Calculated properties

According to DFT-r2SCAN, GdPdCd (space group P-62m) has a computed band gap of 0.0 eV. According to DFT-HSE06, CdAl₁₀O₁₆ (space group R3m) has a computed band gap of 5.6 eV. At the DFT-HSE06 level, K₃Au₃I₈ (space group C2/c) shows a computed band gap of 1.1 eV. At the DFT-HSE06 level, BiCoO3 (space group Pnma) shows a computed band gap of 1.6 eV. Experimentally, BiCoO3 (tetragonal perovskite, P4mm) has a band gap of 1.7 eV (powder, soft X-ray emission and absorption). At the DD-r2SCANH with spin-orbit coupling level, Cs₂Mo₄O₁₃ (cesium tetramolybdate) (space group P1̄) shows a computed band gap of 6.0 eV. At the r2SCANh level, Sn₃Te₄ (space group R3̄m) shows a computed band gap of 0.0 eV. According to DD-r2SCANH with spin-orbit coupling, Cu₂CdSiS₄ (space group Pmn2₁) has a computed band gap of 2.5 eV. In the lab, it shows a band gap of 2.45 eV (orthorhombic). At the r2SCAN0 level, Ca24Mg7ScO32 (space group Fmmm) shows a computed band gap of 0.0 eV. According to r2SCAN+rVV10, Pd₆Al (space group R3̄m) has a computed band gap of 0.0 eV. According to DFT-r2SCAN, Ca₇CoZr₁₂O₃₂ (space group Cm) has a computed band gap of 2.3 eV. According to DFT-HSE06, K₄ThO₄ (space group C2/m) has a computed band gap of 2.7 eV. At the DFT-HSE06 level, monticellite (calcium magnesium orthosilicate) (space group Pnma) shows a computed band gap of 6.5 eV. At the DFT-HSE06 level, Mg₃Ga₂Se₆ (space group C2) shows a computed band gap of 2.8 eV. According to DFT-HSE06, MgSnP₂ (space group I4̄2d) has a computed band gap of 2.1 eV. According to DFT-HSE06, KHg(OCN)₃ (space group Pnma) has a computed band gap of 4.8 eV. At the DFT-HSE06 level, MgZn₂₃Ga₂₄O₂₄N₂₄ (space group Cm) shows a computed band gap of 1.8 eV. According to evGW0, zinc-blende BP (space group F-43m) has a computed band gap of 2.2 eV. Experimentally, it has a band gap of 2.1 eV (indirect). According to GW (G0W0 from r2SCAN), Ca₄N₂S (space group Pnma) has a computed band gap of 3.2 eV. According to DFT-PBEsol, Ti₃Cd₃O (space group Fd3̄m) has a computed band gap of 0.0 eV. According to DFT-r2SCAN, Nb₁₆H (space group P4̄m2) (NSP calculation) has a computed band gap of 0.0 eV. At the DFT-HSE06 level, BaBi₃Fe₃TiO₁₂ (space group R3) shows a computed band gap of 3.6 eV. According to G0W0 with spin-orbit coupling, CdSiP2 (space group I-42d) has a computed band gap of 2.1 eV. Experiment gives it a band gap of 2.3 eV (chalcopyrite). According to DFT-r2SCAN, Na₂MgSn (space group P6₃/mmc) (remark: without spin-orbit coupling) has a computed band gap of 0.2 eV. According to rev-vdW-DF2, BiSb2Te4 (space group R-3m) has a computed band gap of 0.0 eV. According to HSE06+D3, ScSbTe₃ (space group R3m) has a computed band gap of 0.4 eV. At the HSEsol level, Cu₈Mg₄Ge₄NTe₁₅ (space group Cm) shows a computed band gap of 0.0 eV. At the DFT-HSE06 level, LiAgGa₂S₄ (space group I4̄) shows a computed band gap of 3.2 eV. According to an optimally tuned hybrid with spin-orbit coupling, CuCdVO₄ (space group Cmcm) has a computed band gap of 2.8 eV. According to DFT-HSE06, MnSc₂₄Se₂₄S₂₃ (space group P1) has a computed band gap of 1.0 eV. At the DFT-HSE06 level, CaSb4Te7 (space group P-3m1) shows a computed band gap of 0.6 eV. According to DFT-HSE06, Sc₃InS₆ (space group R3) has a computed band gap of 2.4 eV. At the HSEsol level, Ba2PI (space group R-3m) shows a computed band gap of 1.8 eV.